TASK predicts that CaInCl3 (Cmcm) (on the lattice of CaInBr3) has a calculated E_g (direct) of 5.131 eV. RS-DDH gives C3BrN (P21/m) (on the lattice of C3ClN) a calculated E_g (direct) of 5.910 eV. hybrid DFT (HSE06) predicts that La₃As₂P (P3̄m1) (remark: doubtful: the gap is so narrow that the bands may be crossed or inverted) has a calculated E_g (direct) of 0.471 eV. WC predicts that MgZnHg2S4 (I-42m) has a calculated E_g (direct) of 0.720 eV. HSEsol gives InAlSb2 (R3m) (+1.6% uniaxial strain along [11-20]) a calculated E_g (direct) of 0.853 eV. WC gives LiLu2O3H (Immm) a calculated E_g (direct) of 3.311 eV. optB88-vdW gives ordered Ga₀.₅Al₀.₅P₀.₇₅Sb₀.₂₅ (C2) (lattice fixed to that of Ga₂Al₂As₃Sb) a calculated E_g (direct) of 0.942 eV. DFT (PBEsol) predicts that NaHg2GaTe4 (I-42m) (on the lattice of AgHg2GaTe4) has a calculated E_g (direct) of 0.370 eV. HSE12 predicts that Cs2Ba2AsSb (P4mm) (at 2 GPa) has a calculated E_g (direct) of 1.955 eV. DFT (PBEsol) predicts that tetragonal scheelite BVO ((110) plane strained biaxially by -1.5%) has a calculated E_g (direct) of 2.094 eV. DD-PBE0 gives BaZrN₂ (P4/nmm) (P = 12 GPa) a calculated E_g (direct) of 1.880 eV. In experiments on BaZrN2 (P4/nmm) at ambient pressure, the smallest direct gap is 1.99 eV (298 K, diffuse reflectance). r2SCAN+D3(BJ) predicts that ordered K₂NaP₀.₅As₀.₅ (P6̄m2) (lattice fixed to that of K₄Na₂PSb) has a calculated E_g (direct) of 0.530 eV. TM gives α-gallium nitride ((101̄0) plane strained biaxially by -2%) (remark: doubtful: the cell may not be fully relaxed) a calculated E_g (direct) of 1.973 eV. In experiments on unstrained GaN (P63mc), the band gap is 3.39 eV (300 K). hybrid DFT (HSE06) gives NaGaSiO₄ (I4̄) a calculated E_g (direct) of 6.229 eV. WC gives CaAl2Te4 (P4/nbm) a calculated E_g (direct) of 1.381 eV. N12-SX gives HfSnO4 (Cmmm) a calculated E_g (direct) of 4.372 eV.